First-principles data

Formula, Symmetry, Case, Functional, Result, experiment
Ge₂Ir₂MgSn₂, R-3m, -, "a learned potential, on a structure that the potential relaxed and DFT didn't", "MLIP-relaxed volume (no DFT relaxation) 17.70 Å^3/atom; MLIP formation energy (MLIP-relaxed structure, no DFT relaxation) -0.205 eV per atom; MLIP energy above competing phases (MLIP-relaxed structure, no DFT relaxation) 165 meV atom⁻¹", -
Hf₁₂K₆N₁₇, P2/m, -, r2SCAN, compression modulus 136 GPa, -
Ge₂Ir₃O₁₀, Cmmm, -, r2SCAN, G-modulus 115 GPa; Young modulus 303 GPa, -
La7C54, P-31m, -, r²SCAN+rVV10, cell volume per atom 11 Å^3/atom, -
C₃Mg₂N₇Sc₂Zr₆, P-3m1, -, r2SCAN, net magnetic moment μ 0.0 μB per atom, -
LiMgInTe3, Cc, -, r2SCAN, enthalpy of formation -0.9 eV per atom, -
O₃S, I-42d, -, r2SCAN, cell volume per atom 15 Å^3/atom, O3S (Pna21): volume = 14.34 Å³/atom (diffraction)
B5C2N5, Pmma, -, HSE06, calculated band gap Eg 2.4 eV, -
B₂BiGaO₆, R-3c, -, HSE06, calculated Eg^dir 5.40 eV; calculated fundamental gap including spin–orbit effects 4.38 eV, -
ThCr2Si2-type Co₂Si₂Sr(105) surface, -, NM calculation, PBEsol, WF 3.0 eV, -
Ir₃PtSn₄, R3, -, r2SCAN, G-modulus 32 GPa; Young modulus 88 GPa, -
Cu₂InY₂, P4/mbm, -, r2SCAN, net magnetic moment μ 0.0 μB per atom, -